Simulation summary

According to r²SCAN+D3(BJ), Rb2CaMgF6 (Fm-3m) has a volume per atom of 15.1 Å³ per atom.
According to r²SCAN+rVV10, Ni3Zn3Al (R-3m) has a volume per atom of 12.8 Å³ per atom.
According to r2SCAN, CaAsN (P21/m) has a volume per atom of 18.5 Å³ per atom.
According to MS-PBEl, InAlP2 (I-42d) (biaxially strained by +1.5% in the (001) plane) has a volume per atom of 23.6 Å³ per atom.
According to r2SCAN, VCr3 (Fm-3m) has a volume per atom of 11.6 Å³ per atom.
At the r²SCAN+rVV10 level, trizinc divanadate (P-1) shows a volume per atom of 12.1 Å³ per atom.
According to r²SCAN+rVV10, YPb2BiO6 (C2/m) has a volume per atom of 15.0 Å³ per atom.
At the rev-vdW-DF2 level, Sn2PtSe6 (P-3m1) shows a volume per atom of 24.7 Å³ per atom.
According to PET-OMat-S (machine-learned potential), TaNbCo4Al6 (I4/mmm) has a volume per atom of 13.3 Å³ per atom.
At the vdW-DF-cx level, InGe2 (C2/m) shows a volume per atom of 21.4 Å³ per atom.
According to GFN1-xTB (tight binding), InAl2P2As (I-4m2) (-2.4% uniaxial strain along [110]) has a volume per atom of 22.7 Å³ per atom.
According to vdW-DF2, silver sesquioxide (Fdd2) (+3% [001] uniaxial strain) has a volume per atom of 14.2 Å³ per atom. Experiment gives unstrained Ag2O3 (Fdd2) a volume of 12.36 Å³/atom (diffraction).